Simulation summary

Formula, Space group, System, Method, Result, lab value
Fe5Ir, Cmmm, -, r²SCAN, shear modulus 81 GPa; Young's modulus 215 GPa, -
Ti₄In₂C, Pnnm, -, r²SCAN, density 6.03 g/cm³; energy above competing phases 121 meV/atom; cohesive energy 4.88 eV/atom; states at Fermi level 0.48 per eV per atom, -
LiMgSbO4, Imma, (110) surface, r2SCAN+rVV10, surface energy 1.2 J/m2, -
Na2Ca3Al2F14, I213, -, r²SCAN, magnetic moment 0.0 μB/atom, -
NpNbO4, C2/c, -, r²SCAN, formation energy -3.3 eV/atom, -
Cr₂VTe₄, C2/m, -, r2SCAN+rVV10, volume 25 Å³/atom, -
Re2Be, I4/mcm, (321) surface, r²SCAN, surface energy 3.9 J/m2, -
Hf3ZrN4, Pm-3m, -, r²SCAN, volume 12 Å³/atom, -
Sc₄SbS₃, P6₃/mmc, (101̄2)-oriented surface, r²SCAN, surface energy 0.9 J/m2, -
Pt5Al3, Pbam, -, GGA-PBEsol, formation energy -0.9 eV/atom, "formation enthalpy = -704 kJ/mol, or -0.9121 eV/atom (quoted from the de Boer and Pretorius compilations)"
β-Si3N4, P63/m, -, "diffusion Monte Carlo on cohesion (with LDA's fixed nodes, against r2SCAN)", correction by diffusion Monte Carlo to the cohesive energy 0.08 eV per atom, -
HfNb3, Immm, -, r²SCAN, magnetic moment 0.0 μB/atom, -